r2SCAN predicts that trigonal Fr₅RbH₂Cl₄ (P3m1) (widely separated impurity pair) has an interaction energy of the pair (negative for attraction) of 0.032 eV.
r2SCAN predicts that a hafnium dopant on an indium site (site 2 of 3) in triclinic ZnIn₃AsSe₄ (P1) (substituted fraction x = 1/12) (remark: doubtful: the moment doesn't fit the electron count, so bands are partly filled on this k-mesh) has a calculated widest gap near the Fermi level of 1.383 eV and a calculated gap between filled and empty levels of 0.000 eV.
PBEsol+DMFT gives monoclinic Pd₂InO₄ (C2/c) a largest lasting moment of a d shell in the paramagnet of 0.036 μB and a largest instantaneous moment of a d shell of 1.030 μB.
HISS gives the (010) monoclinic La₆CO₅ surface (C2/m) (16.4-Å-thick slab) a density of states within about 0.2 eV of the Fermi level of 0.391 states/eV per atom.
PBEsol gives a neutral vacancy on the potassium sublattice (next to 3 As, 3 K and 3 Rb) in trigonal ordered Rb₀.₅K₂.₅As (P3m1) (24-atom cell, μi = μi(pure element)) a formation energy of 1.12 eV.
LDA gives the (100) tetragonal YAgSe₂ surface (P4̄2₁m) (16.6-Å-thick slab) an ionization energy of 6.02 eV.
HSE06 gives a neutral H interstitial in LaAu10Ag2 (P-1) (26-atom cell) a density of states within about 0.4 eV of the Fermi level of 0.254 states/eV per atom.
r2SCAN+rVV10 gives a neutral vacancy on the iron sublattice (site 4 of 6) in orthorhombic MnFe₁₄Zn (Cmmm) (32-atom cell, μi = μi(pure element)) (remark: doubtful: it includes the strain energy of another functional's geometry) a formation energy of 2.37 eV.
PET-OMAD-S (machine-learned potential) gives tetragonal ScRhCu₂ (I4/mmm) a lowest optical phonon at the zone centre (negative if imaginary) of 140.9 cm⁻¹.
HISS predicts that the (100) surface of TiPt5 (Cmmm) (9.7 Å film) (remark: doubtful: it includes the strain energy of another functional's geometry) has a surface energy of 2.39 J/m2.
HSE06 gives a neutral yttrium antisite on the aluminum site in hexagonal YPd₂Al (P6₃/mmc) (32 atoms/cell) a density of states within about 0.4 eV of the Fermi level of 0.466 states/eV per atom.
MS-PBEl predicts that the (100) orthorhombic BaSrCdAs₂ surface (Cmc2₁) (9.0-Å-thick slab) (remark: doubtful: it includes the strain energy of another functional's geometry) has a surface energy of 0.74 J/m2.
r2SCAN predicts that alpha-Ti (P6₃/mmc) has a density of states within about 0.2 eV of the Fermi level of 0.934 states/eV per atom and a mean Fermi velocity of 3.111 10⁵ m/s.
HSE06 predicts that the (001) surface of LaIrIn2 (Cmcm) (4.1 Å film) has a work function of 3.66 eV.
rVV10 gives Hf4Ni4BiSb3 (Fmm2) (remark: doubtful: the cell and its end members may not have kept one structure) an energy of mixing from HfNiBi and HfNiSb in the Pmma structure of -1.416 meV/atom.
BEEF-vdW predicts that monoclinic ordered GaP₀.₅Sb₀.₂₅As₀.₂₅ (Pm) has a formation energy of -0.29 eV/atom.
SevenNet-0 (machine-learned potential) gives a neutral Ga vacancy in MgLaNi2Ga2 (P-3m1) (24-atom cell, from the pure elements) a formation energy of 1.85 eV.
HSEsol gives the (112̄0) hexagonal Ag₃Cu surface (P6̄m2) (4.2-Å-thick slab) (remark: doubtful: it includes the strain energy of another functional's geometry) a surface energy of 1.16 J/m2.
r2SCAN gives a thin (100)-oriented layer of Pd₇Ni₅ (film thickness ~11 Å) a density of states within about 0.2 eV of the Fermi level of 0.811 states/eV per atom, a spin polarisation near the Fermi level of -53.82 % and a largest spin moment on one atom of 1.117 μB.
r2SCAN gives triclinic ordered In₀.₅Ga₀.₅Te₀.₅S₂.₅ (P1) a shear modulus (Hill average) of 9.23 GPa, a Young's modulus (Hill average) of 23.06 GPa, a Poisson's ratio (Hill average) of 0.250, a longitudinal speed of sound in a polycrystal of 2.796 km/s, a transverse speed of sound in a polycrystal of 1.615 km/s and an elastic Debye temperature of 176.4 K.
HSE06 gives the (010) surface of Cd3Zn2Te5 (Cm) (4.5 Å film) a calculated band gap of 2.89 eV. As measured, Zn0.40Cd0.60Te (alloy, F-43m) has a band gap of 1.84 eV (film, 4.5 K, exciton photoluminescence plus binding energy).
HSE06 predicts that Sc8C4S2TeSe (Imm2) has a calculated band gap of 0.00 eV.
MS0 predicts that the (100) tetragonal LaRh₂B₂N surface (I4/mmm) (9.7-Å-thick slab) has a work function of 3.78 eV.
PBEsol predicts that orthorhombic Ba₃Sr₃Mg₃Zn₂HgN₃ (Pmmm) has a bulk modulus of 43 GPa.
HSE06+D3 predicts that monoclinic HfTiSnSe₅S (Cm) has a calculated band gap of 0.84 eV.
r2SCAN+D3(BJ) gives orthorhombic ordered Sn₀.₅Ge₀.₅SSe (P222) a volume of 29.3 Å³/atom.
HISS predicts that the (010) monoclinic ordered Sc₀.₅Ga₀.₂₅Al₀.₂₅N surface (C2/m) (7.7-Å-thick slab) has a calculated band gap of 2.52 eV.
MACE-MPA-0 (machine-learned potential) predicts that kesterite CuAgZnSnS₄ has a volume of 22.0 Å³/atom.
SevenNet-0 (machine-learned potential) predicts that orthorhombic YScAl₂O₆ (Pmn2₁) has a volume of 10.0 Å³/atom.
HSE06 predicts that cubic ZrBi (P2₁3) has a density of states within about 0.4 eV of the Fermi level of 0.395 states/eV per atom.
B3LYP gives a cobalt dopant on an iron site in rhombohedral Ca₂LaFeO₆ (R3̄) (substituted fraction x = 1/4) (remark: not the ground state; doubtful) a calculated widest gap near the Fermi level of 1.995 eV.
r2SCAN+SOC predicts that monoclinic ordered Mg₀.₅Cd₀.₅S₀.₅Se₀.₅ (Pm) has a mean electron effective mass of 0.20 m_e.